Calculations on TiHf2N2 in R-3m, rhombohedral with optB86b-vdW yield a V/N of 13 Å³/atom.

Calculations on In2CaP2 in R-3m, rhombohedral with PET-OMat-S (machine-learned potential) yield a V/N of 25 Å³/atom. As measured, In2CaP2 (P63/mmc) has a volume of 24.39 Å³/atom (90 K, diffraction).

With HISS+SOC, we obtain for Mg3ZnSe4 in R-3m a V/N of 20 Å³/atom.

With OFR2, we obtain for HgCd2MgSe4 in I-42m, tetragonal (under biaxial strain of -2.4% in the (001) plane) a V/N of 27 Å³/atom.

Calculations on Bi2Cd2NaK in P4mm, tetragonal with HISS+SOC yield a V/N of 32 Å³/atom.

With DFT (LDA), we obtain for Zr4GeSi in I422, tetragonal a V/N of 19 Å³/atom.

Calculations on Nb3Ta3As3SbP2 in C2, monoclinic with hybrid DFT (HSE06) yield a V/N of 17 Å³/atom.

With DFT (PBEsol), we obtain for Al2GaAs3 in P3m1, trigonal (under biaxial strain of +1% in the (10-10) plane) a V/N of 23 Å³/atom.